DFT results

vacancy-ordered double perovskite Rb2SnBr6 (Fm-3m) by DFT-PBE -> shear modulus (Hill average) 5.04 GPa, Young's modulus (Hill average) 12.89 GPa, elastic constant C11 14.43 GPa, elastic constant C12 7.35 GPa, elastic constant C44 6.38 GPa; vs measured: C11 19 GPa (Brillouin scattering / ultrasonics), C12 10.4 GPa (Brillouin scattering / ultrasonics), C44 8.4 GPa (Brillouin scattering / ultrasonics)
Sn$_3$Al$_5$Au$_4$ (P-42m, no. 111) by PET-OMat-S (machine-learned potential) -> shear modulus (Hill average) 20.85 GPa, Young's modulus (Hill average) 57.59 GPa, elastic constant C11 109.1 GPa, elastic constant C12 71.31 GPa, elastic constant C13 67.05 GPa, elastic constant C33 100.4 GPa